- tetragonal MnHfSr$_{2}$O$_{6}$ (P4/mmm, tetragonal): DFT-PBEsol (remark: not the ground state) crystallographic density D$_{x}$ 6.758 g/cc, average nearest-neighbor distance 2.087 Å, a 3.988 Å, c 7.795 Å, mean distance d$_{avg}$ of the 6 nearest atoms from the Hf site 2.017 Å
- orthorhombic Mo$_{3}$NbTaAl (Cmm2, orthorhombic): DFT (LDA) crystallographic density D$_{x}$ 10.41 g/cc, average nearest-neighbor distance 2.691 Å, a 3.209 Å, b lattice parameter 4.461 Å, c 13.12 Å, mean distance d$_{avg}$ of the 14 nearest atoms from the Al site 2.869 Å
- hexagonal Ta$_{2}$AsP (P$\bar{6}$m2, hexagonal), P$\bar{6}$m2 atomic arrangement with 62% mixed pairs: DFT-PBE crystallographic density D$_{x}$ 11.58 g/cc, average nearest-neighbor distance 2.570 Å, a 6.741 Å, c 6.819 Å
- hexagonal MnSb (P6$_{3}$/mmc, hexagonal), relaxed from Pnma: DFT-PBEsol crystallographic density D$_{x}$ 7.787 g/cc, average nearest-neighbor distance 2.678 Å, a 3.989 Å, c 5.469 Å, smallest separation between any manganese atom and another atom 2.678 Å; vs experiment: density = 6.9 g/cm³ (hexagonal, 298 K), a = 4.12, c = 5.784 Å (NiAs type)
- 3C-GaP, -2% [110] uniaxial strain: DFT-PBEsol crystallographic density D$_{x}$ 4.194 g/cc, average nearest-neighbor distance 2.342 Å, shortest center-to-vertex distance in the Ga coordination polyhedron 2.342 Å, maximum distance from Ga to its first-shell neighbors 2.355 Å, average transverse strain 0.458 %; vs experiment: unstrained GaP (F-43m): density = 4.13 g/cm³ (theoretical density)
- Nb4Te3 (R-3m): DFT-PBEsol crystallographic density D$_{x}$ 8.744 g/cc, average nearest-neighbor distance 2.784 Å, a 3.362 Å, c 43.92 Å, mean first-shell distance ⟨R⟩ for the Nb site 2.791 Å
- rhombohedral Nb$_{2}$Na$_{2}$O$_{3}$S$_{3}$ (R3, rhombohedral): DFT-PBE crystallographic density D$_{x}$ 3.652 g/cc, average nearest-neighbor distance 2.180 Å, a 6.075 Å, c 16.04 Å, mean first-shell distance ⟨R⟩ for the Nb site 2.163 Å
- CaTiO3 (P4mm): DFT-PBE crystallographic density D$_{x}$ 3.543 g/cc, average nearest-neighbor distance 1.963 Å, a 3.771 Å, c 4.481 Å, mean distance d$_{avg}$ of the 4 nearest atoms from the Ca site 2.367 Å; vs experiment: CaTiO3 (perovskite, orthorhombic Pbnm, Pnma): density = 4.044 g/cm³ (from unit cell)
- TiPtSi4 (R-3m): DFT-PBEsol crystallographic density D$_{x}$ 6.248 g/cc, average nearest-neighbor distance 2.483 Å, a 3.725 Å, c 23.58 Å, mean distance d$_{avg}$ of the 8 nearest atoms from the Pt site 2.506 Å
- orthorhombic ZrSi$_{2}$O$_{6}$ (C222, orthorhombic): DFT (LDA) crystallographic density D$_{x}$ 2.656 g/cc, average nearest-neighbor distance 1.651 Å, a 5.156 Å, b lattice parameter 9.865 Å, c 5.983 Å, mean distance d$_{avg}$ of the 4 nearest atoms from the Zr site 1.939 Å
- trigonal NbSeTe (P3m1, trigonal): PBE+D3(BJ) crystallographic density D$_{x}$ 7.148 g/cc, average nearest-neighbor distance 2.673 Å, a 3.502 Å, c 26.20 Å, mean distance d$_{avg}$ of the 6 nearest atoms from the Nb site 2.690 Å
- trigonal PtNa$_{2}$C$_{2}$ (P$\bar{3}$m1, trigonal): DFT-PBE crystallographic density D$_{x}$ 4.683 g/cc, average nearest-neighbor distance 1.982 Å, a 4.567 Å, c 5.205 Å, mean distance d$_{avg}$ of the 3 nearest atoms from the Na site 2.696 Å; vs experiment: a = 4.503, c = 5.205 Å (powder)